Simulation summary

- Hf2MoCN2 (P3m1, trigonal), -1.5% biaxial strain in the (0001) plane: r2SCAN meta-GGA DOS within ~0.2 eV of E_F 0.327 states/eV per atom
- Y3PbC (Pm-3m, cubic), on the lattice of La3PbC: DFT (PBEsol) DOS within ~0.2 eV of E_F 0.567 states/eV per atom
- Au2PbPSb (Amm2, orthorhombic): r2SCAN meta-GGA DOS within ~0.2 eV of E_F 0.383 states/eV per atom
- TaNb (P4/nmm), -3% biaxial strain in the (001) plane, other dimensions held: DFT (PBE) DOS within ~0.2 eV of E_F 1.365 states/eV per atom, strain energy E_s 44.78 meV per atom, avg. in-plane stress (+ = tension) -13.68 GPa
- face-centered cubic Co: DFT-LDA DOS within ~0.2 eV of E_F 1.099 states/eV per atom, average v_F 3.921 10⁵ m/s, spin polarization near the Fermi level -73.48 %, largest atomic spin magnetic moment 1.631 μB; vs experiment: Co (cubic close-packed (fcc), nanocrystalline, Fm-3m): ordered moment = 1.8 μB (film, 21.6 nm, for Co, 300 K, SQUID magnetometry)
- Au (I4/mmm, tetragonal): WC DOS within ~0.2 eV of E_F 0.288 states/eV per atom, average v_F 13.71 10⁵ m/s
- PbSiGe2 (P2): DFT (PBEsol) DOS within ~0.2 eV of E_F 0.438 states/eV per atom, average v_F 9.566 10⁵ m/s
- InS (P63/mmc, hexagonal): DFT (PBEsol) DOS within ~0.2 eV of E_F 0.317 states/eV per atom
- TiSi (Cmmm, orthorhombic): rSCAN DOS within ~0.2 eV of E_F 0.543 states/eV per atom
- Hg2SnS2Te (Imm2, orthorhombic): AM05 DOS within ~0.2 eV of E_F 0.299 states/eV per atom
- NiSiAs (F-43m): r2SCAN meta-GGA DOS within ~0.2 eV of E_F 0.528 states/eV per atom, average v_F 6.260 10⁵ m/s
- AuScZn2 (Fm-3m): r2SCAN meta-GGA DOS within ~0.2 eV of E_F 0.288 states/eV per atom, average v_F 6.922 10⁵ m/s